Computed values

When 2H-zinc selenide is calculated with MACE-MPA-0 (machine-learned potential), the polycrystalline shear modulus in the Voigt-Reuss-Hill approximation is 25.91 GPa, the isotropic Young's modulus in the Voigt–Reuss–Hill (VRH) scheme is 67.78 GPa, the single-crystal elastic constant C11 is 95.74 GPa, the single-crystal elastic constant C12 is 46.48 GPa, the single-crystal elastic constant C13 is 33.33 GPa and the single-crystal elastic constant C33 is 111.5 GPa. In the lab, ZnSe (F-43m) shows a shear modulus of 29.1 GPa and a Young's modulus of 70.3 GPa (polycrystal, CVD).
We ran DFT (r2SCAN) on MgO (R-3m) (remark: doubtful: it includes the strain energy of another functional's geometry) and found that its heat of formation is -2.97 eV per atom. As measured, MgO (Fm-3m) has a formation enthalpy of -601.7 kJ/mol (298 K, Kubaschewski thermochemical tables).